1. W2Se3S, sheet: DFT (PBE) unit-cell edge length a 3.287 Å, length of lattice vector b 5.689 Å, average nearest-neighbour interatomic distance 2.483 Å, out-of-plane distance between the outermost atoms 3.414 Å
2. gold gallium selenide (AuGaSe2) [P4/nmm]: PBE+D3(BJ) unit-cell edge length a 3.824 Å, lattice parameter c 10.93 Å, ρ_calc 8.823 g/cm3, average nearest-neighbour interatomic distance 2.648 Å
3. indium aluminum oxide (InAlO3) [P63/mmc], at 1.5 gigapascals: DFT (PBEsol) unit-cell edge length a 3.248 Å, lattice parameter c 11.88 Å, ρ_calc 5.810 g/cm3, average nearest-neighbour interatomic distance 1.935 Å, shortest O nearest-neighbour distance 1.875 Å, maximum distance from O to its first-shell neighbors 1.879 Å
4. β-dimolybdenum nitride, biaxially strained by -1% in the (001) plane: DFT (PBEsol) unit-cell edge length a 4.174 Å, lattice parameter c 8.040 Å, ρ_calc 9.765 g/cm3, average nearest-neighbour interatomic distance 2.085 Å, shortest N nearest-neighbour distance 2.085 Å, maximum distance from N to its first-shell neighbors 2.088 Å; vs experiment: unstrained Mo2N (tetragonal, I41/amd): a = 4.21, c = 8.06 Å; unstrained Mo2N (β, tetragonal, I41/amd): density 9.3 g/cm³
5. Ti4WC5 [R-3m], +2% uniaxial strain along [0001]: DFT (PBEsol) unit-cell edge length a 3.023 Å, lattice parameter c 38.12 Å, ρ_calc 7.187 g/cm3, average nearest-neighbour interatomic distance 2.151 Å, shortest Ti nearest-neighbour distance 2.142 Å, maximum distance from Ti to its first-shell neighbors 2.172 Å
6. hafnium zirconium niobium nitride (HfZrNbN3) [P-3m1]: DFT (PBEsol) unit-cell edge length a 3.168 Å, lattice parameter c 15.45 Å, ρ_calc 10.01 g/cm3, average nearest-neighbour interatomic distance 2.221 Å, shortest N nearest-neighbour distance 2.205 Å, maximum distance from N to its first-shell neighbors 2.282 Å
7. HfTa4C5 (tetratantalum hafnium pentacarbide) [C2/m], under uniaxial strain of -0.8% in the [010] direction: DFT (PBEsol) unit-cell edge length a 10.52 Å, length of lattice vector b 3.136 Å, lattice parameter c 7.764 Å, ρ_calc 14.36 g/cm3, average nearest-neighbour interatomic distance 2.220 Å, shortest Hf nearest-neighbour distance 2.260 Å
8. intermetallic Ni3Sn2Bi2 [Cm], at 6 gigapascals: DFT (PBEsol) unit-cell edge length a 12.20 Å, length of lattice vector b 4.047 Å, lattice parameter c 5.284 Å, ρ_calc 10.97 g/cm3, average nearest-neighbour interatomic distance 2.578 Å, shortest Bi nearest-neighbour distance 2.593 Å
9. cadmium zinc telluride (CdZnTe2) [R3m]: DFT (PBEsol) unit-cell edge length a 4.433 Å, lattice parameter c 21.87 Å, ρ_calc 5.796 g/cm3, average nearest-neighbour interatomic distance 2.677 Å
10. Ga8Se7S [P3m1], at 0.5 gigapascals: PBE+D3(BJ) unit-cell edge length a 3.749 Å, lattice parameter c 31.28 Å, ρ_calc 4.985 g/cm3, average nearest-neighbour interatomic distance 2.450 Å, shortest Ga nearest-neighbour distance 2.395 Å, maximum distance from Ga to its first-shell neighbors 2.473 Å
11. intermetallic MnFePtNi9 [P4mm]: DFT (PBE) unit-cell edge length a 3.593 Å, lattice parameter c 10.78 Å, ρ_calc 9.953 g/cm3, average nearest-neighbour interatomic distance 2.513 Å
12. Cs2PbO3 [Cmc21], -1% uniaxial strain along [001]: DFT (PBE) unit-cell edge length a 11.59 Å, length of lattice vector b 7.941 Å, lattice parameter c 6.123 Å, ρ_calc 6.140 g/cm3, average nearest-neighbour interatomic distance 2.437 Å, shortest O nearest-neighbour distance 2.061 Å; vs experiment: Cs2PbO3 (Cmc21): a = 11.32, b = 7.84, c = 6.05 Å (on the paper's own axes)
13. W4S3Se4Te [P3m1], at 0.5 gigapascals: r²SCAN+D3(BJ) unit-cell edge length a 3.269 Å, lattice parameter c 25.75 Å, ρ_calc 8.885 g/cm3, average nearest-neighbour interatomic distance 2.496 Å, shortest Se nearest-neighbour distance 2.517 Å, maximum distance from Se to its first-shell neighbors 2.531 Å
14. PdTe2 (palladium ditelluride) [P-3m1], at 6 gigapascals: r2SCAN meta-GGA unit-cell edge length a 3.998 Å, lattice parameter c 4.985 Å, ρ_calc 8.704 g/cm3, average nearest-neighbour interatomic distance 2.685 Å, shortest Te nearest-neighbour distance 2.685 Å, maximum distance from Te to its first-shell neighbors 2.685 Å; vs experiment: PdTe2 (Cd(OH)2 (C6) type, P-3m1) at ambient pressure: density 8.3 g/cm³ (single crystal, X-ray density); PdTe2 (Cd(OH)2 type, P-3m1) at ambient pressure: a = 4.037, c = 5.126 Å (293 K, X-ray powder diffraction)
15. RbGaCuAs2 [P-4m2]: DFT-LDA unit-cell edge length a 3.859 Å, lattice parameter c 8.382 Å, ρ_calc 4.904 g/cm3, average nearest-neighbour interatomic distance 2.631 Å
16. zinc gallium oxide (Zn3Ga2O6) [R3m], biaxially strained by +1% in the (0001) plane: DFT (PBE) unit-cell edge length a 3.271 Å, lattice parameter c 41.80 Å, ρ_calc 5.550 g/cm3, average nearest-neighbour interatomic distance 1.990 Å, shortest Ga nearest-neighbour distance 1.889 Å, maximum distance from Ga to its first-shell neighbors 2.116 Å
17. hafnium nickel germanide (Hf9Ni5Ge8) [Immm]: DFT (PBE) unit-cell edge length a 3.815 Å, length of lattice vector b 9.071 Å, lattice parameter c 21.05 Å
18. potassium zinc phosphide (K4ZnP2) [R-3m]: DFT (PBE) unit-cell edge length a 5.657 Å, lattice parameter c 26.27 Å, ρ_calc 1.942 g/cm3, average nearest-neighbour interatomic distance 2.846 Å, shortest Zn nearest-neighbour distance 2.224 Å, maximum distance from Zn to its first-shell neighbors 2.224 Å; vs experiment: a = 5.664 Å (single crystal, single-crystal X-ray diffraction)
19. TiSn2S3Se3 [P3m1]: rev-vdW-DF2 unit-cell edge length a 3.681 Å, lattice parameter c 17.87 Å, ρ_calc 4.897 g/cm3, average nearest-neighbour interatomic distance 2.591 Å
20. MgSnO2 [P4mm], at 2 GPa: PBE+D3(BJ) unit-cell edge length a 3.841 Å, lattice parameter c 4.305 Å, ρ_calc 4.575 g/cm3, average nearest-neighbour interatomic distance 2.049 Å, mean Mg-site bond distance (CN = 4) 1.997 Å
21. iron nickel oxide (FeNiO2) [C2/m], under uniaxial strain of -1.5% in the [010] direction: DFT (PBEsol) unit-cell edge length a 5.368 Å, length of lattice vector b 2.799 Å, lattice parameter c 5.012 Å, ρ_calc 6.738 g/cm3, average nearest-neighbour interatomic distance 2.068 Å, shortest Ni nearest-neighbour distance 2.082 Å
22. TiPt3Si3Ge [Pm], +2% uniaxial strain along [010]: DFT (PBEsol) unit-cell edge length a 5.551 Å, length of lattice vector b 3.640 Å, lattice parameter c 6.125 Å, ρ_calc 10.60 g/cm3, average nearest-neighbour interatomic distance 2.448 Å, shortest Ti nearest-neighbour distance 2.518 Å
23. SnSiO4 [P21/c], biaxially strained by -1.2% in the (001) plane: r2SCAN meta-GGA unit-cell edge length a 5.205 Å, length of lattice vector b 4.483 Å, lattice parameter c 5.306 Å, ρ_calc 6.058 g/cm3, average nearest-neighbour interatomic distance 1.814 Å, shortest O nearest-neighbour distance 1.727 Å
24. Y2GaIn2As [Amm2], at 1.5 GPa: DFT (PBE) unit-cell edge length a 5.987 Å, length of lattice vector b 4.435 Å, lattice parameter c 10.36 Å, ρ_calc 6.664 g/cm3, average nearest-neighbour interatomic distance 2.949 Å, shortest As nearest-neighbour distance 2.953 Å